Task: estimate the r2SCAN meta-GGA result for Sc2GaAl [#51].
Answer: unit-cell parameter a 4.735 Å, cell length b 3.368 Å, cell length c 9.479 Å, D_calc 4.099 g/cm^3 and average nearest-neighbor distance 2.880 Å

Task: estimate the HSE06 hybrid DFT result for cesium bismuth bromide perovskite (biaxially strained by +1.5% in the (0001) plane).
Answer: unit-cell parameter a 8.272 Å, cell length c 9.918 Å, D_calc 4.339 g/cm^3, average nearest-neighbor distance 3.070 Å, smallest first-neighbour distance of bromine 2.729 Å and longest Br–neighbour distance in the first coordination sphere 3.012 Å
Experiment gives unstrained Cs3Bi2Br9 (P-3m1) a = 7.98, c = 9.87 Å (powder X-ray diffraction) and a density of 4.65 g/cm³.